SrGaTaO5 (strontium gallium tantalum oxide) in #15, uniaxial strain ∥ [010]: -0.75%
functional: DFT-HSE06
longest distance from Ga to its first shell of neighbours: 1.843 Å
mean transverse strain: 0.230 %

In5AsSb4 in #166, 4 GPa
functional: vdW-DF2
density of states within about 0.2 eV of the Fermi level: 0.616 states/eV per atom

K2TlPO4 in #44
functional: DFT-r2SCAN
remark: doubtful
hole mass (harmonic mean over directions): 1.351 m_e

BaAs3 in C2/m, -1% uniaxial strain along [001]
functional: DFT-r2SCAN
volume: 28 Å³ per atom

C32H30O8S2 in #2, 1.5 GPa
functional: rev-vdW-DF2
computed smallest direct gap: 0.716 eV

Ca2TiO4 (calcium titanium oxide) in #91, uniaxial strain ∥ [001]: +1%
functional: DFT-r2SCAN
remark: doubtful
hole mass (harmonic mean over directions): 2.113 m_e

NbVRu3Si2 (niobium vanadium ruthenium silicide) in #160, under biaxial strain of +1% in the (0001) plane
functional: DFT-PBEsol
density of states within about 0.2 eV of the Fermi level: 0.131 states/eV per atom
energy relative to the unstrained cell: 3.636 meV/atom
mean in-plane stress, positive in tension: 4.061 GPa

Au8AgSn2 in C2/m, -0.5% uniaxial strain along [100]
functional: DFT-PBEsol
density of states within about 0.4 eV of the Fermi level: 0.294 states/eV per atom
energy relative to the unstrained cell: 0.070 meV/atom
uniaxial stress, positive in tension: -0.284 GPa

PbZnTe2 in R3m, -2% biaxial strain in the (0001) plane
functional: r2SCAN+D3(BJ)
mean electron mass: 0.34 electron masses

SnGeSi3 in #44
functional: PET-OMat-S (machine-learned potential)
shear modulus (Hill average): 44.14 GPa
Young's modulus (Hill average): 108.4 GPa
Poisson's ratio (Hill average): 0.228
Vickers hardness (empirical estimate): 6.665 GPa
longitudinal speed of sound in a polycrystal: 5.707 km/s
transverse speed of sound in a polycrystal: 3.387 km/s

intermetallic BaSrNi2Sn2 in #8, +1.5% biaxial strain parallel to (001), zero out-of-plane strain
functional: DFT-r2SCAN
mean distance to the nearest neighbour: 2.670 Å
shortest distance from Ba to its first shell of neighbours: 2.979 Å
longest distance from Ba to its first shell of neighbours: 2.979 Å

AuAlSnSe4 (gold aluminum tin selenide) in #1
functional: DFT-PBEsol
reflectance at 589 nm: 31.56 %
refractive index at 589 nm: 3.095
extinction coefficient at 589 nm: 1.149
refractive index at 193 nm: 1.721
extinction coefficient at 193 nm: 2.093

TiHf2S5Se in #8
functional: PET-OMat-S+D3(BJ) (machine-learned potential)
remark: without LO-TO splitting
top optical phonon: 338 cm⁻¹

SrTa2Sb2O11 in #8
functional: DFT-PBEsol
volume: 15 Å³ per atom

Ta2TiSiC4 in #156
functional: PET-MAD-S 1.6 (machine-learned potential)
remark: without LO-TO splitting
top optical phonon: 785 cm⁻¹

TiCo2PtSi5 (titanium cobalt platinum silicide) in #156, at the lattice parameters of TiCo2NiSi5
functional: MS-PBEl
computed band gap: 0.0 eV

In5BN5Sb in Cm
functional: TM
density of states within about 0.4 eV of the Fermi level: 0.162 states/eV per atom

BaNb5O8 (barium niobium oxide) in #83, under biaxial strain of +0.75% in the (001) plane
functional: DFT-r2SCAN
volume: 13 Å³ per atom

WFeIr2 in P4/mmm, on the lattice of NbFeIr2
functional: DFT-HSE06
remark: doubtful
bulk modulus: 256 GPa

Sr2AsCl in #166
functional: DFT-PBEsol
hole mass (harmonic mean over directions): 0.561 m_e
shear modulus (Hill average): 18.87 GPa
Young's modulus (Hill average): 47.05 GPa
elastic constant C11: 64.74 GPa
elastic constant C12: 20.85 GPa

intermetallic WPd3 in #223
functional: PET-OMat-S (machine-learned potential)
lowest optical phonon at the zone centre (negative if imaginary): 53.26 cm⁻¹

Hg4Se3S in P-43m
functional: DFT-HSE06
computed band gap: 0.0 eV

TaPt2SSe5 in P3m1
functional: DFT-PBEsol
density of states within about 0.2 eV of the Fermi level: 0.299 states/eV per atom

SrNiPdAlSi in #28
functional: DFT-HSE06
density of states within about 0.4 eV of the Fermi level: 0.496 states/eV per atom

Rb2SrZn2S4 (rubidium strontium zinc sulfide) in #12
functional: SevenNet-0 (machine-learned potential)
remark: without LO-TO splitting
top optical phonon: 283 cm⁻¹

Hf4Si2CN in P-3m1
functional: DFT-HSE06
bulk modulus: 182 GPa

CoPSiO in Pmc21
functional: vdW-DF2
density of states within about 0.2 eV of the Fermi level: 0.626 states/eV per atom
spin polarisation near the Fermi level: -72.22 %
largest spin moment on one atom: 1.338 μB

Ni2InCuSn4 in P-3m1, on the lattice of Ni2PdCuSn4
functional: DFT-HSE06
computed band gap: 0.0 eV

URh2Si2 (uranium rhodium silicide) in #69
functional: SevenNet-l3i5 (machine-learned potential)
volume: 16 Å³ per atom
measured: URh2Si2 (I4/mmm): volume = 16.08 Å³/atom (diffraction)

W3ZrS6Te2 in #44, uniaxial strain ∥ [001]: -2%
functional: rVV10
density of states within about 0.4 eV of the Fermi level: 0.456 states/eV per atom
energy relative to the unstrained cell: 4.142 meV/atom
uniaxial stress, positive in tension: -3.037 GPa

chalcopyrite ZnSiP2 in I-42d, -0.8% biaxial strain in the (001) plane
functional: DFT-r2SCAN
volume: 19 Å³ per atom

monoclinic AlNbO4, applied [100]–[010] shear of +1.5%
functional: DFT-r2SCAN
computed band gap: 4.0 eV